First-principles data

Sc2HfRh2 in P-3m1 by HSE06 hybrid DFT → V/N 20 Å^3/atom
MgH2CdO2Cl2 in P3m1 by AFQMC → cohesion energy 3.607 eV per atom
HfZr2ScGa4Sb4 in Imm2 by HSE06 hybrid DFT → N(E) within ~0.4 eV of EF 0.457 states/eV per atom, ΔH_mix relative to HfSc3Ga4Sb4 (I4mm) and HfZr3Ga4Sb4 (I4mm) 12.63 meV per atom
SnSSe in P21/m by r2SCAN+SOC → calculated band gap 1.0 eV [experiment: SnSSe (alloy, P-3m1): band gap = 1.59 eV (nanostructure, diffuse reflectance)]
CaNiGeSi2 in I4mm by PET-OMat-S (machine-learned potential) → VRH shear modulus G 39.76 GPa, E_Hill 103.7 GPa, elastic stiffness coefficient c11 117.0 GPa, elastic stiffness coefficient c12 68.69 GPa, elastic stiffness coefficient c13 65.33 GPa, elastic stiffness coefficient c33 166.0 GPa
selenium disulphide (SeS2) in C2 by DD-RSH-CAM → calculated smallest direct gap 3.024 eV
Na2Fe2OSe2 in I4/mmm by r2SCAN meta-GGA (remark: doubtful: the run may have ended in a false, metastable or unconverged electronic or spin state) → N(E) within ~0.2 eV of EF 0.314 states/eV per atom, spin polarization around the Fermi energy -99.94 %
LiBa2SbO in P4/mmm by DFT (PBEsol) → heat of formation -1.6 eV per atom